First-principles data

formula & space group & system & measured & method & remark & result \\
\hline
KBaSrO$_6$I & R3 & - & - & r2SCAN meta-GGA & - & static dielectric constant 8.5 \\
SrAuF5 & P-1 & - & - & DFT (PBEsol) & without LO-TO splitting & highest zone-center phonon 582 cm⁻¹ \\
AgInP$_2$Se$_5$S & P1 & - & - & HSE06+D3 & - & calculated band gap 1.70 eV \\
Ti$_3$Co$_2$Ir$_3$ & P$\bar{6}$2m & -1.2% uniaxial strain along [0001] & - & MS-PBEl & - & density of states within about 0.2 eV of the Fermi level 0.938 states/eV per atom \\
ordered SnS$_{0.5}$Se$_{0.5}$Te & P3m1 & - & - & rVV10 & - & density 5.788 g/cm³; mean distance to the nearest neighbour 2.849 Å; lattice constant a 4.023 Å; lattice constant c 12.36 Å; mean distance from the Sn site to its first shell of neighbours 2.852 Å \\
ordered Ti$_2$Ta$_{0.5}$Nb$_{0.5}$Mo$_3$ & Cm & - & - & HSE06 hybrid DFT & - & density of states within about 0.4 eV of the Fermi level 0.643 states/eV per atom; energy of mixing from Ti2NbMo3 and Ti2TaMo3 in the Amm2 structure 0.227 meV/atom \\
antifluorite sodium oxide & - & - & volume = 14.25 Å³/atom (diffraction) & r2SCAN meta-GGA & - & volume 13.8 Å³ per atom \\
SnPbSeTe & Pmn2$_1$ & - & - & r²SCAN+rVV10 & - & formation energy -0.44 eV per atom \\
Cs$_2$TiBr$_5$I & I4mm & +1% biaxial strain in the (110) plane & - & HSE06 hybrid DFT & - & volume 38.7 Å³ per atom \\
AgAu & Pmma & - & - & HSE06 hybrid DFT & - & density of states within about 0.4 eV of the Fermi level 0.243 states/eV per atom; highest zone-centre vibration of the computed cell 159.4 cm⁻¹; energy of mixing from Au and Ag in the P63/mmc structure -62.21 meV/atom \\
AgCu & P4/mmm & - & - & EAM (force field) & - & volume 14.9 Å³ per atom \\
chalcopyrite silver aluminum telluride & - & - & - & r2SCAN meta-GGA & - & lowest optical phonon at the zone centre (negative if imaginary) 31.85 cm⁻¹; mean lattice thermal conductivity at 300 K 1.810 W/(m K); lattice thermal conductivity across the c axis at 300 K 1.863 W/(m K); lattice thermal conductivity along the c axis at 300 K 1.703 W/(m K); mean lattice thermal conductivity at 300 K with a single isotope of each element 1.817 W/(m K) \\